{"compound": "tetragonal GeSb2O7", "space_group": "#84", "method": "r²SCAN+rVV10", "E_f [eV per atom]": -1.58}
{"compound": "HfAl3Si", "space_group": "P-4m2", "system": "no spin", "method": "r²SCAN", "mean atomic volume [Å3/atom]": 16.9}
{"compound": "Cs2TeO3", "space_group": "P-3m1", "method": "HSE06", "computed minimum direct band gap [eV]": 4.83, "computed band gap with SOC [eV]": 4.67}
{"compound": "rhombohedral Ti7Mn8Ga", "space_group": "#160", "method": "r²SCAN", "magnetic moment per atom [μB per atom]": 0.46}
{"compound": "CaAs2O6", "space_group": "P-31m", "method": "diffusion Monte Carlo on cohesion (with LDA's fixed nodes, against r²SCAN)", "DMC correction to E_coh [eV per atom]": 0.04}
{"compound": "NiP", "space_group": "Pbca", "experimental value": "volume = 12.72 Å³/atom (diffraction)", "method": "r²SCAN+rVV10", "mean atomic volume [Å3/atom]": 12.4}
{"compound": "monoclinic Pt2CrTiO6", "space_group": "#10", "method": "r²SCAN+U", "remark": "the magnetic order is undecided", "magnetic moment per atom [μB per atom]": 0.00}
{"compound": "Sc3NbN4", "space_group": "P-3m1", "method": "r²SCAN", "mean atomic volume [Å3/atom]": 11.1}
{"compound": "Cu3O4", "space_group": "P21/c", "system": "(10-1) surface", "method": "r²SCAN", "work function [eV]": 6.19}
{"compound": "hexagonal ScZr2Be3Si3", "space_group": "#189", "method": "r²SCAN", "magnetic moment per atom [μB per atom]": 0.00}
{"compound": "Co2MnGe", "space_group": "Fm-3m", "method": "r²SCAN", "shear modulus [GPa]": 108, "Young's modulus of elasticity [GPa]": 277}
{"compound": "orthorhombic tetraboron silicide", "space_group": "#36", "method": "r²SCAN+rVV10", "magnetic moment per atom [μB per atom]": 0.00}
{"compound": "LiCuS", "space_group": "F-43m", "method": "r²SCAN+rVV10", "K0 [GPa]": 76}
{"compound": "tetragonal W2FeSn", "space_group": "#139", "method": "r²SCAN", "largest site-resolved magnetic moment [Bohr magnetons]": 2.94, "Js [T]": 0.00, "modulus of the electron spin polarization P(EF) [%]": 0.00, "E(lowest non-FM order) − E(FM) [meV per magnetic atom]": -5}
{"compound": "orthorhombic dicobalt nitride", "space_group": "#58", "experimental value": "volume = 9.52 Å³/atom (diffraction)", "method": "r²SCAN", "mean atomic volume [Å3/atom]": 9.2}
{"compound": "Zn3MoO6", "space_group": "Pnma", "method": "r²SCAN", "crystal density [g cm⁻³]": 5.32, "formation energy with respect to competing phases [meV per atom]": 47, "E_coh per atom [eV per atom]": 4.51}
{"compound": "monoclinic LiBe4P3(301)", "space_group": "#8", "method": "r²SCAN", "surface energy γ [J/m2]": 0.52}
{"compound": "Sr2RuO5", "space_group": "C2/c", "method": "HSE06", "E_f [eV per atom]": -1.94}
{"compound": "cubic mercury(II) fluoride", "space_group": "#225", "method": "HSE06", "computed minimum direct band gap [eV]": 2.90, "computed band gap with SOC [eV]": 2.48}
{"compound": "tetragonal V3Tc3MnRu", "space_group": "#99", "method": "r²SCAN+rVV10", "largest site-resolved magnetic moment [Bohr magnetons]": 3.46, "Js [T]": 0.36, "modulus of the electron spin polarization P(EF) [%]": 62, "E(lowest non-FM order) − E(FM) [meV per magnetic atom]": 27}
{"compound": "triclinic TaRh3Ge3", "space_group": "#1", "method": "r²SCAN", "mean atomic volume [Å3/atom]": 16.2}
{"compound": "tetragonal CdIn2SiAs4(110)", "space_group": "#121", "method": "r²SCAN+rVV10", "surface energy γ [J/m2]": 0.74}
{"compound": "rutile vanadium(IV) oxide", "method": "r²SCAN+U", "energy gain of the most stable altermagnetic configuration over the lowest non-altermagnetic one [meV per magnetic atom]": -25.7}
{"compound": "CoIrO3", "space_group": "P-1", "method": "r²SCAN+U", "remark": "the magnetic order is undecided", "largest site-resolved magnetic moment [Bohr magnetons]": 2.52, "Js [T]": 0.00}
{"compound": "orthorhombic Ca2RuSbO7", "space_group": "#74", "method": "r²SCAN", "K0 [GPa]": 159}
{"compound": "rhombohedral scandium(III) oxide(01-12)", "space_group": "#167", "method": "r²SCAN", "ionization potential (IP) [eV]": 5.59}
{"compound": "tetragonal tetrapalladium sulfide", "space_group": "#114", "method": "r²SCAN", "computed VBM–CBM gap [eV]": 0.00}
{"compound": "ZrB3", "space_group": "R-3m", "method": "r²SCAN", "mean atomic volume [Å3/atom]": 9.8}
{"compound": "monoclinic Ba3RhSe5", "space_group": "#12", "method": "r²SCAN", "E_f [eV per atom]": -1.69}
{"compound": "orthorhombic LiCdGaTe3", "space_group": "#20", "method": "HSE06", "computed VBM–CBM gap [eV]": 2.11}
{"compound": "tetragonal SrMn2Co2Al2Ge2", "space_group": "#107", "method": "r²SCAN", "E_f [eV per atom]": -0.36}
{"compound": "orthorhombic MnVI4", "space_group": "#43", "method": "r²SCAN+U+rVV10", "maximum altermagnetic spin splitting [eV]": 0.25, "mean altermagnetic band splitting [eV]": 0.043, "energy gain of the most stable altermagnetic configuration over the lowest non-altermagnetic one [meV per magnetic atom]": 0.9}